With HSE06@PBE, we obtain for Mg₈S₅Se₃ (P3m1) a calculated band gap of 3.63 eV. With r²SCAN+D3(BJ), we obtain for rock-salt LiCl a volume of 16.0 Å3/atom. Experiment gives it a volume of 17.00 Å³/atom (diffraction).